First-principles data

Compound	Space group	Case	Functional	Remark	Ionization potential [eV]	observed
(11-20)-oriented CdPbSSe surface	No. 160	4.1 Å film	GGA-PBE	-	5.03	-
ScSbSeTe2	-	sheet	HSEsol	doubtful	6.32	-
BN	-	2D form	HSE06 hybrid DFT	-	6.61	-
InGaS2	No. 160	2D form, 2 layers	r2SCAN+rVV10	doubtful	5.99	-
(010)-oriented GaAl2P3 surface	No. 9	17.5 Å film	HSE06@PBE	-	6.05	-
InAl2PAs2	Cm	(010) surface, 8.1 Å film	GGA-PBEsol	-	5.35	-
(11-20)-oriented wurtzite MgO surface	-	6.6 Å film	DFT-LDA	-	6.01	MgO (Fm-3m): ionisation energy = 9.1 eV (UPS)
(100)-oriented Li2Bi2Se3S surface	No. 44	11.2 Å film	RPBE	-	4.66	-
BiSbSeTe2	No. 160	2D form, 2 layers	PBE+D3(BJ)	doubtful	4.86	-
(110)-oriented 3C-GaP surface	-	21.1 Å film	r2SCAN meta-GGA	-	5.57	ionisation energy = 6.01 eV ((110) face)
MgPbO3	R3c	(11-20) surface, 10.8 Å film	GGA-PBEsol	-	6.97	-
brucite MgH2O2	No. 164	2D form, 1 layer	PBE0@PBE	-	6.28	-